DFT results

Compound, Symmetry, Case, Functional, Result, measured
Ga2In3Sc3N8, P2/m, under biaxial strain of -1.2% in the (010) plane, DFT (r2SCAN), lattice parameter a 5.415 Å; unit cell dimension b 6.422 Å; c-axis length 5.478 Å; density 6.774 g/cm3; ⟨dNN⟩ 2.200 Å; minimum first-shell coordination distance d_min of Sc 2.203 Å, -
NaAsSe2, R-3m, -, DFT (PBEsol), lattice parameter a 3.880 Å; c-axis length 20.83 Å; density 4.694 g/cm3; ⟨dNN⟩ 2.768 Å, -
AgAuPtY, I-4m2, uniaxial [001] strain of +0.5%, DFT (r2SCAN), lattice parameter a 4.212 Å; c-axis length 8.459 Å; density 13.03 g/cm3; ⟨dNN⟩ 2.978 Å; minimum first-shell coordination distance d_min of Ag 2.978 Å; longest Ag bond length in the first coordination shell 2.984 Å, -
InAl3Ga3P4Sb3, Cm, +1.5% biaxial strain in the (001) plane, hybrid DFT (HSE06), lattice parameter a 13.89 Å; unit cell dimension b 4.161 Å; c-axis length 12.13 Å; density 4.251 g/cm3; ⟨dNN⟩ 2.458 Å; minimum first-shell coordination distance d_min of Ga 2.394 Å, -
InHg2Y3, P4/mmm, -, DFT (r2SCAN), lattice parameter a 3.706 Å; c-axis length 11.28 Å; density 8.389 g/cm3; ⟨dNN⟩ 3.214 Å; average distance between Hg and its 14 nearest neighbours 3.425 Å, -
RhCd2Zn3, P4/mmm, -, DFT (r2SCAN), lattice parameter a 3.187 Å; c-axis length 9.560 Å; density 8.958 g/cm3; ⟨dNN⟩ 2.716 Å; average distance between Cd and its 14 nearest neighbours 3.006 Å, -
WBaAs3, C2/m, -, DFT (r2SCAN), lattice parameter a 17.08 Å; unit cell dimension b 4.595 Å; c-axis length 7.481 Å; density 6.243 g/cm3; ⟨dNN⟩ 2.603 Å; lattice parameter β (conventional cell) 98.37 degrees, -
Sn2Si7C, R3m, -, DFT (r2SCAN), lattice parameter a 3.866 Å; c-axis length 47.79 Å; density 3.592 g/cm3; ⟨dNN⟩ 2.273 Å; minimum first-shell coordination distance d_min of Si 1.899 Å; longest Si bond length in the first coordination shell 2.619 Å, -
Al2CuAgO4, P-6m2, under biaxial strain of +1% in the (0001) plane, DFT (r2SCAN), lattice parameter a 2.891 Å; c-axis length 11.75 Å; density 5.649 g/cm3; ⟨dNN⟩ 1.923 Å; minimum first-shell coordination distance d_min of O 1.864 Å; longest O bond length in the first coordination shell 2.110 Å, -
Cd4Hg2Se2TeS3, C2, at 6 GPa, hybrid DFT (HSE06), lattice parameter a 5.933 Å; unit cell dimension b 17.60 Å; c-axis length 5.920 Å; density 6.622 g/cm3; ⟨dNN⟩ 2.517 Å; minimum first-shell coordination distance d_min of Cd 2.478 Å, -
Cu3Rb2KP2, R-3m, -, hybrid DFT (HSE06), lattice parameter a 5.986 Å; c-axis length 20.07 Å; density 3.701 g/cm3; ⟨dNN⟩ 2.725 Å; average distance between P and its 3 nearest neighbours 2.249 Å, -
TaScMg2O6, R3, -, DFT (r2SCAN), lattice parameter a 5.201 Å; c-axis length 14.05 Å; density 5.608 g/cm3; ⟨dNN⟩ 1.993 Å; minimum first-shell coordination distance d_min of Ta 1.935 Å; longest Ta bond length in the first coordination shell 2.065 Å, -
titanite-type CaGe2O5, C2/c, under biaxial strain of +1% in the (001) plane, DFT (r2SCAN), lattice parameter a 6.624 Å; unit cell dimension b 8.875 Å; c-axis length 6.877 Å; density 4.767 g/cm3; ⟨dNN⟩ 1.841 Å; minimum first-shell coordination distance d_min of Ca 2.300 Å, unstrained CaGe2O5 (phase not stated): density 4.86 g/cm³
Ru3P2, P-3m1, -, DFT (r2SCAN), lattice parameter a 3.791 Å; c-axis length 5.527 Å; density 8.815 g/cm3; ⟨dNN⟩ 2.319 Å, -
two-layer pseudowollastonite (CaSiO3), -, under biaxial strain of +2% in the (001) plane, DFT (r2SCAN), lattice parameter a 12.04 Å; unit cell dimension b 6.983 Å; c-axis length 10.38 Å; density 2.858 g/cm3; ⟨dNN⟩ 1.747 Å; minimum first-shell coordination distance d_min of O 1.586 Å, "unstrained CaSiO3 (pseudowollastonite, C2/c): density 2.9 g/cm³"
Si2CGe, Pmn21, uniaxial [010] strain of -1.2%, DFT (r2SCAN), lattice parameter a 3.388 Å; unit cell dimension b 6.209 Å; c-axis length 5.637 Å; density 3.943 g/cm3; ⟨dNN⟩ 2.024 Å; minimum first-shell coordination distance d_min of Si 1.907 Å, -
Li2Ba2ZrS5, C2/m, -1% biaxial strain in the (001) plane, DFT (r2SCAN), lattice parameter a 13.52 Å; unit cell dimension b 3.988 Å; c-axis length 9.755 Å; density 3.860 g/cm3; ⟨dNN⟩ 2.547 Å; minimum first-shell coordination distance d_min of Zr 2.536 Å, -
AgLa2Mg3, Pmm2, -, DFT (r2SCAN), lattice parameter a 3.429 Å; unit cell dimension b 5.230 Å; c-axis length 9.054 Å; density 4.690 g/cm3; ⟨dNN⟩ 3.120 Å; average distance between Ag and its 11 nearest neighbours 3.299 Å, -
Zn2Ni6N, P4/mmm, -, DFT (r2SCAN), lattice parameter a 3.687 Å; c-axis length 7.024 Å; density 8.640 g/cm3; ⟨dNN⟩ 2.128 Å, -
NaYOsH6, F-43m, at 8 GPa, DFT (r2SCAN), lattice parameter a 6.819 Å; density 6.456 g/cm3; ⟨dNN⟩ 1.857 Å; minimum first-shell coordination distance d_min of Os 1.699 Å; longest Os bond length in the first coordination shell 1.699 Å; volume change -8.697 %, -
Ca3STe2, P-3m1, -, DFT (r2SCAN), lattice parameter a 4.340 Å; c-axis length 10.71 Å; density 3.875 g/cm3; ⟨dNN⟩ 3.046 Å, -
cubic WO3, -, under biaxial strain of +3.6% in the (111) plane, hybrid DFT (HSE06), lattice parameter a 3.824 Å; density 6.912 g/cm3; ⟨dNN⟩ 1.912 Å; minimum first-shell coordination distance d_min of W 1.912 Å; longest W bond length in the first coordination shell 1.912 Å; out-of-plane strain normal to (111) -4.104 %, unstrained WO3 (P21/c): density 7.16 g/cm³; unstrained WO3 (Pm-3m): a = 3.772 Å (powder)
CuKCl2, R-3m, -, DFT (r2SCAN), lattice parameter a 4.774 Å; c-axis length 21.49 Å; density 2.038 g/cm3; ⟨dNN⟩ 2.352 Å; minimum first-shell coordination distance d_min of Cu 2.092 Å; longest Cu bond length in the first coordination shell 2.092 Å, -
Sr4CoAu, P4/mmm, -, DFT (r2SCAN), lattice parameter a 5.423 Å; c-axis length 7.697 Å; density 4.449 g/cm3; ⟨dNN⟩ 3.314 Å, -
GaNi2Ag, P4/mmm, -, DFT (r2SCAN), lattice parameter a 3.844 Å; c-axis length 3.466 Å; density 9.564 g/cm3; ⟨dNN⟩ 2.588 Å; average distance between Ag and its 12 nearest neighbours 2.631 Å, -
VTi3C2Sb2, P3m1, -, DFT (r2SCAN), lattice parameter a 3.236 Å; c-axis length 12.83 Å; density 6.598 g/cm3; ⟨dNN⟩ 2.309 Å, -
Ca3AgIn2, P4/mmm, -, DFT (r2SCAN), lattice parameter a 3.793 Å; c-axis length 11.37 Å; density 4.649 g/cm3; ⟨dNN⟩ 3.263 Å; average distance between Ag and its 8 nearest neighbours 3.231 Å, -
Sn2Ir, Fm-3m, -, DFT (r2SCAN), lattice parameter a 6.368 Å; density 11.05 g/cm3; ⟨dNN⟩ 2.758 Å; average distance between Sn and its 4 nearest neighbours 2.758 Å, a = 6.338 Å (diffraction)
Zn2SiO4-III, Pnma, under biaxial strain of -1% in the (010) plane, DFT (r2SCAN), lattice parameter a 10.18 Å; unit cell dimension b 6.719 Å; c-axis length 5.014 Å; density 4.318 g/cm3; ⟨dNN⟩ 1.721 Å; minimum first-shell coordination distance d_min of O 1.626 Å, "Zn2SiO4 (Pnma): a = 10.29, b = 6.671, c = 5.069 Å (synchrotron powder XRD, on the paper's own axes); unstrained Zn2SiO4 (willemite, R-3): density 4 g/cm³ (specific gravity)"
Hf2WAl3, R-3m, -, DFT (r2SCAN), lattice parameter a 5.258 Å; c-axis length 13.10 Å; density 9.876 g/cm3; ⟨dNN⟩ 2.783 Å; minimum first-shell coordination distance d_min of W 2.659 Å; longest W bond length in the first coordination shell 2.659 Å, -
CaMg2Sb2, P-3m1, +2% biaxial strain in the (0001) plane, DFT (PBEsol), lattice parameter a 4.736 Å; c-axis length 7.364 Å; density 3.857 g/cm3; ⟨dNN⟩ 2.958 Å; minimum first-shell coordination distance d_min of Sb 2.882 Å; longest Sb bond length in the first coordination shell 3.259 Å, "unstrained CaMg2Sb2 (Al2CaSi2 type, P-3m1): a = 4.66, c = 7.58 Å (X-ray diffraction), density 3.95 g/cm³ (direct density measurement)"
SiC, P3m1, under biaxial strain of +3% in the (11-20) plane, hybrid DFT (HSE06), lattice parameter a 3.137 Å; c-axis length 12.95 Å; density 3.076 g/cm3; ⟨dNN⟩ 1.900 Å; minimum first-shell coordination distance d_min of C 1.899 Å; longest C bond length in the first coordination shell 1.941 Å, unstrained SiC (phase not stated): density 3.21 g/cm³ (300 K)